Computed values

Ba3SiO (Pnma), N on O's site; a hydrogen-like model (on r2SCAN+rVV10's band mass) (remark: a hydrogen-like estimate); defect's deepest level, from the nearer band edge 0.01 eV; N's acceptor level above the valence-band top 0.01 eV
InSn6Se8 (R-3); r2SCAN+rVV10; energy of formation -0.39 eV/atom
Ti<sub>8</sub>C<sub>3</sub>N (P6<sub>3</sub>mc, #186); DFT-r2SCAN; energy of formation -0.89 eV/atom
K<sub>2</sub>MgWO<sub>2</sub>(PO<sub>4</sub>)<sub>2</sub> (P1, #1), (010) slab, on: cation; DFT-r2SCAN; adsorption energy of NH3 on a metal or metalloid ion -1.73 eV
Li<sub>2</sub>BaMg(PO<sub>4</sub>)<sub>2</sub> (P-3, #147); DFT-HSE06; theoretical band gap 7.86 eV
Al<sub>12</sub>Pb (I4/mmm, #139); DFT-r2SCAN; volume 17.7 Å³/atom
AcNbO<sub>4</sub> (I4<sub>1</sub>/a, #88), (112) slab; DFT-r2SCAN; surface energy 0.97 J/m2
CaZn<sub>11</sub> (I4<sub>1</sub>/amd, #141); DFT-PBEsol; bulk modulus 86 GPa
In3PTe3 (Cm), (010) surface; DFT-r2SCAN; surface energy 0.38 J/m2
Ruddlesden-Popper Ba2ZrO4 (I4/mmm); G0W0@r2SCAN (with r2SCAN's spin-orbit coupling added); theoretical least direct gap by G0W0 with spin-orbit coupling 5.36 eV; theoretical excess of the least direct gap over the band gap by G0W0 with spin-orbit coupling 0.16 eV
Sr<sub>2</sub>CeO<sub>4</sub> (Pbam, #55); DFT-HSE06; theoretical least direct gap 4.38 eV; theoretical band gap with spin-orbit coupling 4.15 eV; density 5.55 g/cm³; energy above competing phases -36 meV/atom
211 MAX phase Nb<sub>2</sub>AlC; DFT-r2SCAN; surface energy of the lowest termination of the easiest face 2.16 J/m²; work function of the lowest termination of the easiest face 4.06 eV
Sc<sub>5</sub>GeS<sub>4</sub> (I4/m, #87); r2SCAN+rVV10; energy of formation -1.94 eV/atom
PtZnSb (F-43m, #216), (110) slab; DFT-r2SCAN; surface energy 0.85 J/m2
AgBiS<sub>2</sub> (R-3m, #166); DFT-r2SCAN; distance from the electrons' edge to the other spin's 0.00 eV; electrons' distance to the next band at their edge 1.95 eV; holes' least distance to the next band, among the states near their edge 0.60 eV; hole mass in the lightest direction 0.30 mₑ; hole mass in the heaviest direction 0.35 mₑ; distance from the holes' edge to the other spin's 0.00 eV
FeCo (Fd-3m, #227); DFT-r2SCAN; volume 11.3 Å³/atom; vs observed: FeCo (Pm-3m): volume = 11.66 Å³/atom (diffraction)
Bi<sub>2</sub>AsSe<sub>2</sub> (C2/m, #12); r2SCAN+D4; shear modulus 20 GPa; Young's modulus 50 GPa
Co2Ni (I4/mmm); DFT-r2SCAN; mean energy of a set of vacancies 1.63 eV
TaFePd<sub>6</sub> (P4/mmm, #123); DFT-r2SCAN; bulk modulus 200 GPa
Zn<sub>2</sub>TiO<sub>4</sub> (P4<sub>3</sub>22, #95), chlorine interstitial defect; r2SCAN, against HSE06's band edges; defect's donor level, below the conduction-band bottom 2.07 eV; defect's deepest level, from the nearer band edge 2.07 eV; defect's acceptor level, above the valence-band top 2.09 eV
Cu<sub>2</sub>Ta<sub>4</sub>O<sub>11</sub> (C2/c, #15), (110) slab; DFT-r2SCAN; surface energy 1.19 J/m2
CaIr<sub>2</sub>O<sub>6</sub> (P-31m, #162), (0001) slab; DFT-r2SCAN; ionization energy 5.88 eV
Zr<sub>3</sub>ON (R3c, #161), spin-paired calculation; DFT-r2SCAN; volume 14.4 Å³/atom
Mg<sub>3</sub>PdCu (Cmcm, #63); DFT-r2SCAN; energy of formation -0.33 eV/atom